First-principles data

At the HSE06+D3 level, Y2Li2I5Br3 (No. 8) shows a volume of 36 Å3/atom. At the LDA level, TaZr2TiSe8 (No. 10) shows a volume of 22 Å3/atom. At the r2SCAN level, Sn4In3AlBa4H4 (No. 156) shows a volume of 26 Å3/atom. According to SevenNet-l3i5 (machine-learned potential), BiGaCsH (No. 156) has a volume of 33 Å3/atom. At the PBEsol level, Ta2Nb2Ir5 (Immm) shows a volume of 16 Å3/atom. According to PBEsol, Zn2IrRuSc2 (No. 6) has a volume of 16 Å3/atom. According to AM05, LiO (No. 12) has a volume of 9 Å3/atom. As measured, LiO (P63/mmc) has a volume of 8.37 Å³/atom (diffraction). According to SevenNet-0 (machine-learned potential), Ti2Cs2Te3Se (No. 1) has a volume of 42 Å3/atom. According to PET-OMat-S (machine-learned potential), AuAgTa4 (No. 1) has a volume of 18 Å3/atom. According to PET-OMAD-S (machine-learned potential), Al2Cu4Rh4Nb5Ti (No. 42) has a volume of 15 Å3/atom. According to PET-MAD-S 1.6 (machine-learned potential), Na2FrP (No. 59) has a volume of 32 Å3/atom. At the PBEsol level, B5N4P (No. 44) shows a volume of 7 Å3/atom. According to PBEsol, Co5Rh4 (No. 139) has a volume of 12 Å3/atom. According to r2SCAN, ZnYMgCa (No. 99) has a volume of 26 Å3/atom. At the rVV10 level, Pd2PtTe3Se3 (No. 146) shows a volume of 24 Å3/atom. At the PET-MAD-S 1.6 (machine-learned potential) level, Zr2HfSe4 (No. 1) shows a volume of 23 Å3/atom. According to r2SCAN, PtCoFe2B2 (No. 42) (remark: doubtful) has a volume of 10 Å3/atom. At the r2SCAN level, Fr3Sb (No. 139) shows a volume of 53 Å3/atom. According to SevenNet-0 (machine-learned potential), Ca4PdAg (P4/mcc) has a volume of 30 Å3/atom. According to PET-OMAD-S (machine-learned potential), MoV3Ge8 (No. 71) has a volume of 14 Å3/atom. At the HSE06+D3 level, ordered Hf0.6Zr0.4Se2 (No. 12) shows a volume of 26 Å3/atom. According to PBEsol, Al4NiPtRu2 (No. 25) has a volume of 13 Å3/atom. According to LDA, MgAgInSe2S (Cm) has a volume of 25 Å3/atom. At the SevenNet-0 (machine-learned potential) level, NiMgO2 (No. 187) shows a volume of 12 Å3/atom. According to PBEsol, Y4PtZn2Al (R-3m) has a volume of 22 Å3/atom. At the OFR2 level, Hg2PoTe (No. 123) shows a volume of 28 Å3/atom. At the r2SCAN level, SnAu2Ba2 (No. 12) shows a volume of 30 Å3/atom. At the r2SCAN level, Zn4CdS2Se3 (No. 160) shows a volume of 23 Å3/atom. According to SOGGA11, BiSc4Te3 (No. 65) has a volume of 26 Å3/atom. According to PBEsol, Y5LaC3Se3 (No. 8) has a volume of 20 Å3/atom. At the PBEsol level, CuZr4Mg (No. 123) shows a volume of 21 Å3/atom. At the PET-MAD-S 1.6 (machine-learned potential) level, Y2Sc2GeBiTe2 (No. 10) shows a volume of 27 Å3/atom.